Calculated properties

N substituting for O in LiInO2 (R-3m) (1 in 14) was studied in HSE06@PBE (remark: doubtful), where its theoretical max. energy gap near EF equals 1.792 eV. As measured, undoped LiInO2 (tetragonal, I41/amd) has a band gap of 4.0 eV (powder, UV-vis diffuse reflectance).
Within HSE06, the OsSbS (001) surface (P2₁/c) (5.8 Å film) is found to have a WF of 4.86 eV.
Si incorporated on the B sublattice (Si_{B}) in a sheet of BN (25% Si) was studied in r2SCAN (remark: doubtful), where its ionization potential (IP) equals 4.79 eV.
P substituting for Se in SnGeSSe (R3m) (14.3% P) was studied in PBEsol, where its unit-cell edge length a equals 3.967 Å, its unit-cell edge length c equals 19.57 Å, its average nearest-neighbor distance at the 6-coordinate dopant site equals 2.709 Å and its ΔV_atom/V_atom equals -2.419 %.
A substitutional Mn atom (Mn_{Ag}) in Ag (1 in 27) was studied in PBEsol, where its ΔE_sub equals 0.74 eV.
Within PET-OMat-S (machine-learned potential), the (010) surface of CoNiB2 (Pmc21) (11.7 Å film) is found to have a γ_surf of 2.15 J m-2.
Within PBEsol, N incorporated on the O sublattice (N_{O}) in layered TiLiO₂ (1 in 14) is found to have a DOS within ~0.4 eV of EF of 0.392 states/eV per atom.
Within PBE, AlBAs2 (P-4m2) (remark: doubtful: the cell and its end members may not have kept one structure) is found to have a ΔE_mix vs. F4̄3m BAs and F4̄3m AlAs of 215.4 meV/atom.
The (010) surface of BeZnSTe (Cm) (9.7 Å film) was studied in PBEsol, where its average distance from each atom to its closest neighbor equals 2.225 Å, its film thickness measured between the outermost atomic centers equals 8.513 Å and its shortest interatomic distance d_min equals 2.029 Å.
the CoIrGe₂ (100) surface (P2₁) (14.2 Å film) was studied in PBEsol, where its average distance from each atom to its closest neighbor equals 2.380 Å, its film thickness measured between the outermost atomic centers equals 13.72 Å and its shortest interatomic distance d_min equals 2.300 Å.
Within rVV10, the (010) surface of TiVSi4 (Amm2) (5.2 Å film) is found to have a WF of 4.70 eV.
Within PBEsol, a neutral O interstitial in ScAl3C3 (P63/mmc) (42-atom cell) is found to have a largest displacement of a host atom of 0.254 Å.
trigonal SbI₃ was studied in PBE+D3(BJ), where its unit-cell edge length a equals 7.387 Å, its unit-cell edge length c equals 20.47 Å, its crystal density equals 5.175 g/cm³, its average distance from each atom to its closest neighbor equals 3.017 Å and its mean interatomic distance between antimony and its 6 nearest neighbouring atoms equals 3.033 Å. As measured, it has a = 7.48, c = 20.9 Å (diffraction) and a density of 4.85 g/cm³ (299 K).
A neutral interstitial Cu atom (Cuᵢ) in rhombohedral GaF₃ (32-atom cell) was studied in PBE (remark: doubtful), where its net magnetic moment of the simulation cell (spin only) equals 0.291 Bohr magnetons and its largest single-site spin moment (m_max) equals 0.007 Bohr magnetons.
The (110) surface of PtNiGeSi (Pmc21) (9.1 Å film) was studied in LDA, where its WF equals 4.95 eV.
A neutral Hf-on-Zr antisite (Hf_{Zr}) (site 1 of 3) in Zr₃HfC₃N (R3m) (32-atom cell, from the pure elements) was studied in r2SCAN, where its formation energy E_f equals -0.19 eV.